Calculated properties

Task: estimate the r2SCAN result for Cd3 Cu1 (Pm3̄m, No. 221).
Answer: N(E) within ~0.2 eV of E_F 0.297 states/eV per atom, mean carrier speed at the Fermi energy 12.52 10⁵ m/s, Voigt–Reuss–Hill shear modulus 15.75 GPa, Young's modulus E in the Hill approximation 44.18 GPa, elastic modulus C11 94.56 GPa and elastic modulus C12 66.03 GPa

Q: What does PBE give for MnP-type IrSi (Pnma) (+2.25% shear strain between [100] and [010])?
A: The N(E) within ~0.2 eV of E_F is 0.401 states/eV per atom, the strain energy is 2.158 meV/atom and the stress in shear is 2.124 GPa.

Q: What does rev-vdW-DF2 give for Ga2 Ge2 Te5 (P3̄m1, No. 164)?
A: The N(E) within ~0.2 eV of E_F is 0.382 states/eV per atom.

Task: estimate the PBE result for beta-tin Ge.
Answer: N(E) within ~0.2 eV of E_F 0.389 states/eV per atom, mean carrier speed at the Fermi energy 13.66 10⁵ m/s, Voigt–Reuss–Hill shear modulus 33.68 GPa, Young's modulus E in the Hill approximation 86.22 GPa, Poisson's ratio (Hill) 0.280 and longitudinal sound speed in the polycrystalline material 4.250 km/s
Measurements on Ge (Fd-3m) find a shear modulus of 52 GPa (300 K), a Young's modulus of 131.1 GPa (298 K), a Poisson's ratio of 0.27 (298 K) and a longitudinal speed of sound of 5400 m/s.

Q: What does r2SCAN give for Ag2As2S3TeSe2 (Cm)?
A: The N(E) within ~0.2 eV of E_F is 0.297 states/eV per atom.

Task: estimate the PBE result for Ti3CN2 (Immm) (-1.6% biaxial strain in the (001) plane).
Answer: N(E) within ~0.2 eV of E_F 0.354 states/eV per atom, strain energy 9.722 meV/atom and mean biaxial stress (tension positive) -10.07 GPa

Task: estimate the PBEsol result for SrAlGe (P-6m2).
Answer: N(E) within ~0.2 eV of E_F 0.408 states/eV per atom and mean carrier speed at the Fermi energy 6.001 10⁵ m/s

Task: estimate the PBE result for ZrMoN2 (P-3m1) (-1.5% biaxial strain in the (0001) plane).
Answer: N(E) within ~0.2 eV of E_F 0.290 states/eV per atom, strain energy 8.592 meV/atom and mean biaxial stress (tension positive) -8.459 GPa

Task: estimate the PBE result for K1 Mn1 Se2 (C2/c, No. 15).
Answer: N(E) within ~0.2 eV of E_F 0.447 states/eV per atom and maximum atom-resolved spin moment 3.392 μB

Q: What does PBE give for Ag3Cu3Sn2 (Pmm2) (+2% biaxial strain in the (001) plane, other dimensions held)?
A: The N(E) within ~0.2 eV of E_F is 0.264 states/eV per atom.

Q: What does r2SCAN+D3(BJ) give for Cu1 Ga1 O2 (I4mm, No. 107) (pressurized to 4 GPa) (remark: doubtful: the average over energy may be far from the value at the Fermi level itself, and can even change the other way)?
A: The N(E) within ~0.2 eV of E_F is 0.424 states/eV per atom.

Q: What does PBE give for Pb1 Te3 Zr1 (P6₃/mmc, No. 194) (remark: doubtful)?
A: The N(E) within ~0.2 eV of E_F is 0.430 states/eV per atom.

Q: What does LDA give for rock-salt InSb?
A: The N(E) within ~0.2 eV of E_F is 0.607 states/eV per atom and the mean carrier speed at the Fermi energy is 10.22 10⁵ m/s.

Q: What does r2SCAN+rVV10 give for W?
A: The N(E) within ~0.2 eV of E_F is 0.387 states/eV per atom, the mean carrier speed at the Fermi energy is 8.771 10⁵ m/s, the unscreened plasma energy averaged over polarisation directions is 7.686 eV and the direction-averaged ρλ is 8.601 10⁻¹⁶ Ω m².
Measurements on it find a plasma energy of 6.41 eV (Drude fit by eye to infrared optical constants). Measurements on W (Im-3m) find a product of resistivity and mean free path of 10.1 10⁻¹⁶ Ω m² (film, by Fuchs' model, Fuchs-Sondheimer fit of resistivity against thickness).

Task: estimate the PBE+D3(BJ) result for Pb2CGe (P3m1).
Answer: N(E) within ~0.2 eV of E_F 0.411 states/eV per atom and mean carrier speed at the Fermi energy 3.967 10⁵ m/s

Task: estimate the LDA result for Hf1 Lu1 (P6̄m2, No. 187).
Answer: N(E) within ~0.2 eV of E_F 1.291 states/eV per atom and mean carrier speed at the Fermi energy 2.719 10⁵ m/s

Q: What does TPSS give for B3 Ru2 (P6₃/mmc, No. 194)?
A: The N(E) within ~0.2 eV of E_F is 0.205 states/eV per atom.

Q: What does PBEsol give for C1 Ge3 (C2/m, No. 12)?
A: The N(E) within ~0.2 eV of E_F is 0.319 states/eV per atom.

Q: What does AM05 give for rock-salt InN (remark: doubtful)?
A: The N(E) within ~0.2 eV of E_F is 0.010 states/eV per atom.

Q: What does LAK give for Ga2InN2Sb (P3m1)?
A: The N(E) within ~0.2 eV of E_F is 0.186 states/eV per atom.

Q: What does PBE give for fct FePt?
A: The N(E) within ~0.2 eV of E_F is 0.672 states/eV per atom, the mean carrier speed at the Fermi energy is 5.023 10⁵ m/s, the spin polarization ratio near the Fermi energy is -41.09 %, the maximum atom-resolved spin moment is 2.944 μB, the unscreened plasma energy averaged over polarisation directions is 6.516 eV and the in-plane Drude plasma frequency is 6.756 eV.
Experimentally, it has an ordered moment of 2.8 μB (for Fe, by neutron diffraction, on a bulk sample).

Q: What does PBE+D3(BJ) give for Pt1 S1 Se1 (C2/m, No. 12) (biaxial ε_∥ = +3%, (010) plane) (remark: doubtful)?
A: The N(E) within ~0.2 eV of E_F is 0.129 states/eV per atom.

Task: estimate the r2SCAN+D3(BJ) result for In3AlSb3As (Pmmm).
Answer: N(E) within ~0.2 eV of E_F 0.480 states/eV per atom

Q: What does PBE give for Co2 Ga1 Li1 O4 (C2/m, No. 12) (biaxial ε_∥ = +2%, (001) plane) (remark: doubtful)?
A: The N(E) within ~0.2 eV of E_F is 0.068 states/eV per atom.

Q: What does PBE give for Nb?
A: The N(E) within ~0.2 eV of E_F is 1.542 states/eV per atom and the mean carrier speed at the Fermi energy is 5.513 10⁵ m/s.

Q: What does LDA give for Ga1 Ge2 Sb1 Te5 (P3m1, No. 156) (biaxial ε_∥ = -1.5%, (0001) plane)?
A: The N(E) within ~0.2 eV of E_F is 0.307 states/eV per atom, the strain energy is 2.986 meV/atom and the mean biaxial stress (tension positive) is -1.197 GPa.

Q: What does PW91 give for B2 C1 Lu1 Ni2 (I4/mmm, No. 139)?
A: The N(E) within ~0.2 eV of E_F is 0.496 states/eV per atom.

Task: estimate the RPBE result for Cu3 Ru1 (R3̄m, No. 166).
Answer: N(E) within ~0.2 eV of E_F 0.760 states/eV per atom and mean carrier speed at the Fermi energy 4.335 10⁵ m/s

Q: What does SCAN give for C1 Ge2 Pb1 (P3m1, No. 156) (pressurized to 6 GPa)?
A: The N(E) within ~0.2 eV of E_F is 0.415 states/eV per atom and the mean carrier speed at the Fermi energy is 7.994 10⁵ m/s.

Q: What does PBEsol give for N4 Nb2 Ti1 Zr1 (C2/m, No. 12) (+2% [100] uniaxial strain)?
A: The N(E) within ~0.2 eV of E_F is 0.367 states/eV per atom.

Task: estimate the r2SCAN result for Al1 As2 Tl1 (P4/mmm, No. 123) (pressurized to 4.5 GPa) (remark: doubtful).
Answer: N(E) within ~0.2 eV of E_F 0.345 states/eV per atom

Task: estimate the r2SCAN result for C1 Si1 W2 (R3̄m, No. 166) (pressurized to 4.5 GPa).
Answer: N(E) within ~0.2 eV of E_F 0.492 states/eV per atom and mean carrier speed at the Fermi energy 5.351 10⁵ m/s